1T-PtS2 (space group P-3m1) / SCAN / unit-cell edge length a 3.529 Å / cell parameter along the c axis 5.549 Å; vs measured: a = 3.55 Å (CdI2 type)
Pd3P2S8 (space group P-3m1) / HSEsol / unit-cell edge length a 6.988 Å / cell parameter along the c axis 7.249 Å; vs measured: a = 6.836, c = 7.239 Å (trigonal, single crystal)
anatase TiO2 (space group I4_1/amd) / revPBE+D3 / unit-cell edge length a 3.795 Å / cell parameter along the c axis 9.502 Å; vs measured: a = 3.78, c = 9.51 Å (anatase, 300 K)
skutterudite IrAs3 / DFT-LDA / unit-cell edge length a 8.433 Å; vs measured: a = 8.467 Å
K3Ta2AsS11 (space group Cc) / HSE / unit-cell edge length a 14.462 Å / b 12.919 Å / cell parameter along the c axis 9.715 Å / interaxial angle β 99.07 degrees
PdIn (space group Pm-3m) / r²SCAN / unit-cell edge length a 3.267 Å; vs measured: a = 3.243 Å
stannite Cu2CdSnSe4 (space group I-42m) / optB88-vdW / unit-cell edge length a 5.909 Å / cell parameter along the c axis 11.592 Å; vs measured: a = 5.832 Å (tetragonal)
Ag3CuS2 (space group I41/amd) / revTPSS / unit-cell edge length a 8.101 Å / cell parameter along the c axis 12.615 Å; vs measured: a = 8.671, c = 11.757 Å (jalpaite, 298 K)
chalcopyrite LiGaTe2 / HSE / unit-cell edge length a 6.349 Å / cell parameter along the c axis 11.857 Å; vs measured: a = 6.338, c = 11.701 Å (chalcopyrite, 300 K, powder XRD)
1T-TiSe2 / RPBE (remark: it relaxed far from the starting structure) / unit-cell edge length a 3.587 Å / cell parameter along the c axis 8.261 Å; vs measured: a = 3.537, c = 6 Å (C6 (CdI2 type), 298 K)
KFeO2 (space group Pbca) / rev-vdW-DF2 / unit-cell edge length a 5.535 Å / b 11.127 Å / cell parameter along the c axis 15.896 Å; vs measured: a = 5.6, b = 11.26, c = 15.941 Å (320 K, neutron powder diffraction, on the paper's own axes)
CaAl2Si2O7(OH)2·H2O (space group Cmcm) / revPBE / unit-cell edge length a 5.952 Å / b 9.011 Å / cell parameter along the c axis 13.338 Å; vs measured: a = 5.852, b = 8.797, c = 13.126 Å (296 K, diffraction, on the paper's own axes)